PBE gives beta-Li3PO4 (Pmn21) (+2.4% uniaxial strain along [001], other dimensions held) a theoretical bandgap of 5.79 eV. Measurements on unstrained Li3PO4 (Pnma) find an optical gap of 8.16 eV (single crystal, 293 K, optical absorption edge at K = 100 cm-1).

LDA gives ZrTi3O8 (Amm2, #38) a theoretical bandgap of 2.99 eV.

PBEsol predicts that Al2GaSr2Ge (Pmm2, #25) ((100)-plane biaxial strain: +0.75%) has a theoretical bandgap of 0.00 eV.

HSE06@PBE gives MoSTe (P6_3mc, #186) a theoretical bandgap of 0.75 eV.

HSE06@PBE predicts that zinc germanium nitride (P2_1/c, #14) (-1% strain applied along the [100] axis) has a theoretical bandgap of 2.78 eV. Experiment gives unstrained ZnGeN2 (Pna21) a band gap of 3.2 eV (powder, diffuse reflectance at room temperature).

PBE0 predicts that IGZO (R3m, #160) (uniaxially strained by -4.5% along [0001], zero transverse strain) has a theoretical bandgap of 4.15 eV. When unstrained InGaZnO4 (phase not stated) is measured, the band gap is 3.4 eV.

HSEsol predicts that cubic calcium zirconate (at 1.5 gigapascals) has a theoretical bandgap of 4.84 eV.

PBE gives GaInBSb3 (Cm, #8) (+1% strain applied along the [010] axis) a theoretical bandgap of 0.00 eV.

HSE06@PBE gives β-tridymite silica (sheared by +3% between the [1-100] and [11-20] axes) a theoretical bandgap of 7.12 eV. In experiments on unstrained SiO2 (α-quartz, P3121), the band gap is 8.9 eV.

PBE gives Ni2CoFe3 (C2/m, #12) (-1% strain applied along the [001] axis) a theoretical bandgap of 0.00 eV.

HSE06@PBE gives CdZnSn2O6 (R3) (-2.25% biaxial strain in the (10-10) plane) a theoretical bandgap of 2.98 eV.

HSE06@PBE gives a 2D form of indium monosulfide a theoretical bandgap of 2.79 eV.